With PBE, we obtain for NaFeO₂ (space group P3₁21, no. 152) a net magnetization of 0.00 μB/atom. When NaFeO2 (R-3m) is measured, the saturation moment per atom is 1.25 μB (in a saturating field, pulsed-field magnetization to 25 T).
Calculations on TaNbWOs (space group Pnma, no. 62) with PBE yield a volume of 16.5 Å³/atom.
Calculations on Hg₂GeS₄ (space group I4̄, no. 82) with r2SCAN+rVV10 (remark: the crystal is unstable) yield a negative of the reaction energy for O₂ uptake of 4.55 eV per molecule.
Calculations on BeMnF₄ (space group I4₁/amd, no. 141) (element: Mn) with PBEsol+U+V (U and V by linear response) yield a maximum atomic moment m_max within PBEsol+U+V of 4.30 μB.
Calculations on Fe₁₁O₁₆ (space group P2/m, no. 10) with r2SCAN+U yield a theoretical density of 4.92 g/cm³ and an energy relative to competing phases of 27 meV per atom.
With HSE06, we obtain for Ca₃MoO₆ (space group R3̄, no. 148) a computed energy band gap of 4.02 eV.
Calculations on Sr₂HfZrO₆ (space group P2₁/c, no. 14) (no spin) with r2SCAN yield an E_form of -3.62 eV per atom.
Calculations on Li3BO3 (space group Pnma) with r2SCAN+rVV10 yield an E_form of -2.41 eV per atom.
Calculations on YH₃ (space group P6₃cm, no. 185) with r2SCAN yield a theoretical density of 3.99 g/cm³, an energy relative to competing phases of -73 meV per atom and a cohesive energy (E_coh) of 3.50 eV per atom. Measurements on YH3 (hexagonal close-packed) find a density of 3.946 g/cm³ (X-ray density).
With PBE, we obtain for Th₂MnAl₄ (space group Cmcm, no. 63) a volume of 21.9 Å³/atom.
Calculations on AgInS₂ (space group I4̄m2, no. 119) with PBE yield an E_form of -0.19 eV per atom.
With r2SCAN, we obtain for VMn2Sb3 (space group P6322) a net magnetization of 1.63 μB/atom.
Calculations on KLuSe₂ (space group R3̄m, no. 166) with r2SCAN yield a volume of 27.9 Å³/atom.
Calculations on U₂Hf (space group P6/mmm, no. 191) with r2SCAN yield an E_form of 0.08 eV per atom.
Calculations on Bi₂Cu₇S₇ (space group Cm, no. 8) with r2SCAN yield a theoretical density of 5.96 g/cm³, a cohesive energy (E_coh) of 3.54 eV per atom and a density of states at the Fermi level of 0.257 per eV per atom.
Calculations on Sc₆Sn₂B₃ (space group I4/mmm, no. 139) with r2SCAN yield a volume of 18.9 Å³/atom.